DFT results

compound	space group	case	theory	remark	volume [Å³ per atom]	observed
cubic perovskite KNiF3	Pm-3m	-0.75% biaxial strain in the (001) plane	PBE	not the ground state	13.3	-
YLu3Ni4Sb4	P-43m	at 6 GPa	MACE-MPA-0 (machine-learned potential)	-	19.7	-
LaCuNCl	R3m	-	PET-MAD-S 1.6 (machine-learned potential)	-	22.9	-
TiS2	P-3m1	-	rev-vdW-DF2	-	18.8	volume = 18.96 Å³/atom (diffraction)